Simulation summary

Ga1 Pt1(110) surface [P2_13, cubic], 10.4 Å thick film by GGA-PBEsol -> theoretical bandgap energy 0.00 eV [experiment: bulk Ga1 Pt1 (B20, P213): band gap 0 eV (a metal, no gap)]
Sn2SSe3 [Pm] by PBE+D3(BJ) -> theoretical bandgap energy 0.54 eV
Mg1 Pb1(110) surface [P4/mmm, tetragonal], 10.4 Å thick film by DFT-LDA -> theoretical bandgap energy 0.00 eV
CsRbPb2Cl3IBr2 [Pmm2] by r2SCAN meta-GGA -> theoretical bandgap energy 1.99 eV
AuCrO2 [R-3m] by GGA-PBE -> theoretical bandgap energy 0.44 eV
Ba3 Ga1 N3, (0001) surface slab, ~8 Å thick, indexed on the ordered crystal's axes, outermost Ga replaced by Sc by GGA-PBE -> theoretical bandgap energy 0.40 eV
Ir1 Ni1 Si2(100) surface [Pmn2_1, orthorhombic], 3.5 Å thick film by r2SCAN meta-GGA -> theoretical bandgap energy 0.00 eV
In2GaAs2Sb [Imm2], (010) surface, 19.6 Å film by GGA-PBEsol -> theoretical bandgap energy 0.20 eV
Pt1 S4 Sn1 [P2/m, monoclinic], two-dimensional (2D) nanosheet, N = 2 layers by HSE06@PBE -> theoretical bandgap energy 2.02 eV
orthorhombic tridymite (silica) [C222_1, orthorhombic] by DFT-LDA -> theoretical bandgap energy 7.13 eV [experiment: SiO2 (phase not stated): band gap 8.95 eV]
diamond cubic Si [Fd-3m], (111) surface, 12.6 Å film, hydrogen-capped by LAK -> theoretical bandgap energy 1.56 eV [experiment: bulk Si (diamond cubic, Fd-3m): band gap 1.17 eV (0 K, literature experimental gap versus temperature)]
bismuth telluroiodide (BiTeI) [P3m1, trigonal], two-dimensional (2D) nanosheet, N = 2 layers by HSE06@PBE -> theoretical bandgap energy 1.69 eV [experiment: bulk BiTeI (trigonal polar layered, P3m1): band gap 0.36 eV (optical spectroscopy)]
Fe4 Mn3 Pt1 [P4/mmm, tetragonal] by GGA-PBE -> theoretical bandgap energy 0.00 eV
O3-LiMoO2(11-20) surface, 6.9 Å thick film by DFT-LDA -> theoretical bandgap energy 0.00 eV
Ge1 Mg5(10-10) surface [R32, rhombohedral], 7.8 Å thick film by GGA-PBEsol -> theoretical bandgap energy 0.00 eV
Mo1 Nb1 S4 [Cm, monoclinic] by r²SCAN+D3(BJ) -> theoretical bandgap energy 0.00 eV
thortveitite-type cadmium pyroarsenate(110) surface, 16.7 Å thick film by GGA-PBE -> theoretical bandgap energy 1.78 eV
InGaP2 [Pmn21], (100) surface, 6.1 Å film by HSE06@PBE -> theoretical bandgap energy 1.82 eV [experiment: InGaP2 (phase not stated): band gap 1.83 eV (p-type layer in tandem cell)]
CdTe, (110) film, about 9 Å thick by HSE06@PBE -> theoretical bandgap energy 2.01 eV
C3 Nb1 Ta1 Ti1(110) surface [I4mm, tetragonal], 6.6 Å thick film by GGA-PBE -> theoretical bandgap energy 0.00 eV
Cd1 Ge1 Sr1 Te4, (100) surface slab, ≈13-Å-thick layer, indices in the ordered crystal's lattice basis by DFT-LDA -> theoretical bandgap energy 0.54 eV
GeS [R3m] by rev-vdW-DF2 -> theoretical bandgap energy 0.53 eV [experiment: GeS (Pnma): band gap 1.6 eV]
magnesium metasilicate (MgSiO3) [C2/m, monoclinic], (100) face, 18.8 Å thick film by HSE06@PBE -> theoretical bandgap energy 6.25 eV [experiment: bulk MgSiO3 (enstatite, Pbca): band gap 8.8 eV (300 K, normal-incidence specular reflectance)]
scheelite-type yttrium orthovanadate(001) surface [I4_1/a, tetragonal], 8.3 Å thick film by r2SCAN meta-GGA -> theoretical bandgap energy 3.08 eV [experiment: bulk YVO4 (I41/amd): band gap 3.8 eV]